DFT results

At the LAK level, MoN [P6<sub>3</sub>/mmc, no. 194] (under biaxial strain of -2.4% in the (10-10) plane) shows a density of states within about 0.2 eV of the Fermi level of 0.349 states/eV per atom.
At the r2SCAN-L level, MgYCu<sub>3</sub>Ag [R3m, no. 160] shows a density of states within about 0.2 eV of the Fermi level of 0.457 states/eV per atom.
At the BEEF-vdW level, Sn<sub>2</sub>AsTe [R-3m, no. 166] shows a density of states within about 0.2 eV of the Fermi level of 0.631 states/eV per atom.
At the r2SCAN+D4 level, B<sub>3</sub>Al<sub>2</sub>P<sub>4</sub>As [R3m, no. 160] shows a density of states within about 0.2 eV of the Fermi level of 0.078 states/eV per atom.
According to DFT (PBEsol), VRh [P2/m, no. 10] (under biaxial strain of -1% in the (001) plane) has a density of states within about 0.2 eV of the Fermi level of 0.714 states/eV per atom, an energy relative to the unstrained cell of 4.048 meV/atom and a mean in-plane stress, positive in tension of -5.038 GPa.
According to DFT-LDA, Au<sub>5</sub>AgGa [P4/mmm, no. 123] (remark: doubtful) has a density of states within about 0.2 eV of the Fermi level of 0.329 states/eV per atom.
According to DFT (PBEsol), Sc<sub>4</sub>PAsBi<sub>2</sub> [P2/m, no. 10] has a density of states within about 0.2 eV of the Fermi level of 0.384 states/eV per atom, a shear modulus (Hill average) of 34.70 GPa, a Young's modulus (Hill average) of 90.98 GPa, a Poisson's ratio (Hill average) of 0.311, a longitudinal speed of sound in a polycrystal of 4.391 km/s and a transverse speed of sound in a polycrystal of 2.300 km/s.
According to MS1, MnRh2Al3 [P4/mmm] (+2% biaxial strain in the (110) plane) has a density of states within about 0.2 eV of the Fermi level of 0.316 states/eV per atom, a spin polarisation near the Fermi level of 2.12 %, a largest spin moment on one atom of 1.988 μB, an energy relative to the unstrained cell of 6.088 meV/atom and a mean in-plane stress, positive in tension of 5.050 GPa.
At the DFT (r2SCAN) level, CaLaPd [I4mm, no. 107] shows a density of states within about 0.2 eV of the Fermi level of 1.001 states/eV per atom, a mean Fermi velocity of 3.269 10⁵ m/s, a Drude plasma energy (mean over directions) of 3.613 eV, a Drude plasma energy (in the basal plane) of 3.702 eV, a Drude plasma energy (along c) of 3.429 eV and a resistivity times mean free path, ρλ (mean over directions) of 16.76 10⁻¹⁶ Ω m².
According to DFT (r2SCAN), TaAs [Immm] has a density of states within about 0.2 eV of the Fermi level of 0.494 states/eV per atom, a mean Fermi velocity of 5.167 10⁵ m/s, a Drude plasma energy (mean over directions) of 4.827 eV and a resistivity times mean free path, ρλ (mean over directions) of 12.45 10⁻¹⁶ Ω m².
According to OFR2, FeNi2ZnN [P4/mmm] has a density of states within about 0.2 eV of the Fermi level of 0.699 states/eV per atom, a spin polarisation near the Fermi level of -4.67 % and a largest spin moment on one atom of 2.015 μB.
According to BEEF-vdW, Au<sub>5</sub>Ag [Cmmm, no. 65] has a density of states within about 0.2 eV of the Fermi level of 0.294 states/eV per atom.
At the DFT (r2SCAN) level, Zr<sub>2</sub>PdAu [P4/mmm, no. 123] shows a density of states within about 0.2 eV of the Fermi level of 0.958 states/eV per atom, a mean Fermi velocity of 5.300 10⁵ m/s, an elastic constant C11 of 162.1 GPa, an elastic constant C12 of 96.86 GPa, an elastic constant C13 of 141.2 GPa and an elastic constant C33 of 203.7 GPa.
According to hybrid DFT (HSE06), NiAu<sub>2</sub>In [P4/mmm, no. 123] has a density of states within about 0.2 eV of the Fermi level of 0.413 states/eV per atom and a mean Fermi velocity of 7.348 10⁵ m/s.
At the hybrid DFT (HSE06) level, CaIrSn [P4/nmm, no. 129] (under biaxial strain of -1.5% in the (001) plane) shows a density of states within about 0.2 eV of the Fermi level of 0.412 states/eV per atom, an energy relative to the unstrained cell of 5.965 meV/atom and a mean in-plane stress, positive in tension of -2.785 GPa.
According to DFT (r2SCAN), BaTiRuAs<sub>2</sub> [I-4m2, no. 119] has a density of states within about 0.2 eV of the Fermi level of 0.501 states/eV per atom, a Drude plasma energy (mean over directions) of 3.466 eV, a Drude plasma energy (in the basal plane) of 4.084 eV, a Drude plasma energy (along c) of 1.636 eV, a resistivity times mean free path, ρλ (mean over directions) of 19.26 10⁻¹⁶ Ω m² and a resistivity times mean free path, ρλ (in the basal plane) of 13.94 10⁻¹⁶ Ω m².
According to DFT (r2SCAN), BaZnGe [P6<sub>3</sub>/mmc, no. 194] has a density of states within about 0.2 eV of the Fermi level of 0.194 states/eV per atom, a Drude plasma energy (mean over directions) of 1.845 eV, a Drude plasma energy (in the basal plane) of 2.112 eV, a Drude plasma energy (along c) of 1.133 eV, a resistivity times mean free path, ρλ (mean over directions) of 71.59 10⁻¹⁶ Ω m² and a resistivity times mean free path, ρλ (in the basal plane) of 57.83 10⁻¹⁶ Ω m².
According to WC, BaCa [Fd-3m, no. 227] (at the lattice parameters of BaSr) has a density of states within about 0.2 eV of the Fermi level of 1.638 states/eV per atom.
According to LDA (VWN), TiPtHg [P4/nmm] has a density of states within about 0.2 eV of the Fermi level of 0.936 states/eV per atom.
At the AM05 level, V<sub>4</sub>WRu [Cmmm, no. 65] (under biaxial strain of -1% in the (001) plane) shows a density of states within about 0.2 eV of the Fermi level of 0.499 states/eV per atom.
At the hybrid DFT (HSE06) level, Sn<sub>2</sub>In<sub>2</sub>STe<sub>4</sub> [P-3m1, no. 164] shows a density of states within about 0.2 eV of the Fermi level of 0.031 states/eV per atom.
At the DFT-LDA level, TiVN [P3m1] shows a density of states within about 0.2 eV of the Fermi level of 0.421 states/eV per atom and a mean Fermi velocity of 2.180 10⁵ m/s.
At the DFT-LDA level, bcc Ta (under biaxial strain of -1% in the (111) plane) shows a density of states within about 0.2 eV of the Fermi level of 1.381 states/eV per atom, a mean Fermi velocity of 5.892 10⁵ m/s, a Drude plasma energy (mean over directions) of 9.041 eV, a Drude plasma energy (in the basal plane) of 9.039 eV, a Drude plasma energy (along c) of 9.046 eV and a resistivity times mean free path, ρλ (mean over directions) of 4.128 10⁻¹⁶ Ω m². Measurements on unstrained Ta (Im-3m) find a plasma energy of 6.2 eV and a plasma energy of 7.2 eV (295 K, Drude fit).
According to WC, GdPd2In [Fm-3m] (-1% biaxial strain in the (001) plane) has a density of states within about 0.2 eV of the Fermi level of 0.563 states/eV per atom, a mean Fermi velocity of 6.133 10⁵ m/s, a spin polarisation near the Fermi level of -1.50 % and a largest spin moment on one atom of 6.987 μB.
At the DFT (r2SCAN) level, PbGe [Imm2, no. 44] shows a density of states within about 0.2 eV of the Fermi level of 0.137 states/eV per atom.
At the rVV10 level, Co<sub>2</sub>Ni<sub>3</sub>Ag [P4/mmm, no. 123] shows a density of states within about 0.2 eV of the Fermi level of 1.083 states/eV per atom, a spin polarisation near the Fermi level of -72.29 % and a largest spin moment on one atom of 1.705 μB.
According to DFT (r2SCAN), Pd<sub>3</sub>Si<sub>2</sub> [P-3m1, no. 164] has a density of states within about 0.2 eV of the Fermi level of 0.460 states/eV per atom, a Drude plasma energy (mean over directions) of 6.934 eV, a Drude plasma energy (in the basal plane) of 7.005 eV, a Drude plasma energy (along c) of 6.790 eV, a resistivity times mean free path, ρλ (mean over directions) of 8.121 10⁻¹⁶ Ω m² and a resistivity times mean free path, ρλ (in the basal plane) of 7.871 10⁻¹⁶ Ω m².
At the r2SCAN+SOC level, Zr<sub>2</sub>O [P-3m1, no. 164] shows a density of states within about 0.2 eV of the Fermi level of 0.296 states/eV per atom.
At the r2SCAN+SOC level, V<sub>2</sub>Sn [I4/mmm, no. 139] (under biaxial strain of +1% in the (100) plane) shows a density of states within about 0.2 eV of the Fermi level of 0.631 states/eV per atom, a mean Fermi velocity of 3.357 10⁵ m/s, an energy relative to the unstrained cell of 2.184 meV/atom and a mean in-plane stress, positive in tension of 2.267 GPa.
According to DFT (PBEsol), CuAl4 [P-6m2] has a density of states within about 0.2 eV of the Fermi level of 0.417 states/eV per atom.
According to SG4, Ge7C3 [Imm2] has a density of states within about 0.2 eV of the Fermi level of 0.165 states/eV per atom.
According to HISS, NbIrZn [P-6m2, no. 187] has a density of states within about 0.2 eV of the Fermi level of 0.485 states/eV per atom and a mean Fermi velocity of 6.346 10⁵ m/s.